DFT results

PBEsol run on (100)-oriented Pb4SnSe2Te3 surface in I4mm, 6.7 Å film finished: electron affinity (EA) = 4.19 eV
TPSSh run on SnPbSeTe in I-4m2 (remark: doubtful: it includes the strain energy of another functional's geometry) finished: alloy formation enthalpy from the I41/amd parent compounds Pb2SeTe and Sn2SeTe = 5.760 meV atom⁻¹
OFR2 run on Sc6InGa in P4/mmm, Ta(Sc) defect (next to 4 In and 8 Sc), 1 in 24 (remark: doubtful: it includes the strain energy of another functional's geometry) finished: substitution energy E_sub = 0.93 eV
SOGGA run on Ba6PtS5 in C2/m, Vac(S)^{0} defect (site 3 of 3), 36-atom cell, from the pure elements (remark: doubtful: it includes the strain energy of another functional's geometry) finished: defect formation energy = 4.29 eV
HSE06 run on Ta2V2CN3 in P3m1 finished: density of electronic states g(E) within roughly 0.4 eV on either side of the Fermi level = 0.419 states/eV per atom
PBEsol run on (111)-oriented Cs2UBr6 surface in Fm-3m, 19.1 Å film (remark: doubtful) finished: E_vac − EF = 4.08 eV
PBEsol+DMFT run on (100)-oriented La4CoTe2 surface in I4/mmm, 4.8 Å film finished: computed E_gap = 0.00 eV
MS2 run on SnSeTe in Pnma, Bi(Sn) defect, 1 in 8 finished: density of electronic states g(E) within roughly 0.4 eV on either side of the Fermi level = 0.260 states/eV per atom
r2SCAN run on Co2PtCu5 in Cmmm finished: density of electronic states g(E) within roughly 0.4 eV on either side of the Fermi level = 0.558 states/eV per atom, spin polarisation near the Fermi level = -49.93 %, maximum local spin moment = 2.013 Bohr magnetons
PBEsol run on Sr3Al3SiGeNbO14 in P3 (remark: doubtful) finished: hole effective mass mh* harmonically averaged over directions = 3.067 m_e
r2SCAN+rVV10 run on K3NiO2 in P41212, Co substituting for Ni, 1 in 4 finished: computed widest DOS gap near the Fermi level EF = 0.835 eV, computed HOMO-LUMO energy gap ΔEHL = 0.835 eV
HSE06 run on Na3MoO3F3 in R3 finished: unit cell dimension a = 5.620 angstrom, cell length c = 14.71 angstrom [observed: a = 5.631, c = 14.546 Å (diffraction)]
r2SCAN+SOC run on (11-20)-oriented AgCrTe2 surface in R-3m, 3.9 Å film finished: surface energy σ = 0.36 J m-2
r2SCAN+rVV10 run on PdCuBr6 in C2/m, ultrathin sheet, 2 layers finished: VBM depth below vacuum = 6.57 eV
HSE06 run on Pb2SnS3 in Pmmn, (010) surface, 6.2 Å film finished: electron affinity (EA) = 3.31 eV
TM run on Ta10Ga6N in P-31m, Cd(Ga) defect, 1 in 12 (remark: doubtful: it includes the strain energy of another functional's geometry) finished: substitution energy E_sub = 2.42 eV
LDA run on wolframite-type NiMoO4 in P2/c (remark: not the ground state) finished: maximum local spin moment = 1.445 Bohr magnetons [observed: NiMoO4 (C2/m): ordered moment 1.45 μB (for Ni, 1.5 K, neutron powder diffraction)]
r2SCAN run on InGa5P4As2 in C222, neutral Ga interstitial, 24-atom cell finished: computed widest DOS gap near the Fermi level EF = 0.222 eV, computed HOMO-LUMO energy gap ΔEHL = 0.000 eV
r2SCAN run on TiRuSi in Pnma, (100) surface, 6.0 Å film finished: E_vac − EF = 4.35 eV
LDA run on SrAu2AgZn2 in P-3m1 finished: density of electronic states g(E) within roughly 0.2 eV on either side of the Fermi level = 0.383 states/eV per atom
SevenNet-0 (machine-learned potential) run on CuInS2 in R3m, Vac(S)^{0} defect (next to 1 Cu and 3 In), 28-atom cell, from the pure elements finished: defect formation energy = 1.35 eV
r2SCAN run on (100)-oriented Ge2Te2S surface in Cmc21, 3.8 Å film (remark: doubtful: it includes the strain energy of another functional's geometry) finished: surface energy σ = 0.12 J m-2
WC run on chalcopyrite ZnSiP2 in I-42d, Mg(Si) defect, 1 in 10 (remark: doubtful: it includes the strain energy of another functional's geometry) finished: substitution energy E_sub = 1.78 eV
MACE-MPA-0 (machine-learned potential) run on ZrTi2O6 in C2, Vac(O)^{0} defect (site 2 of 3), 36-atom cell, from the pure elements finished: defect formation energy = 5.64 eV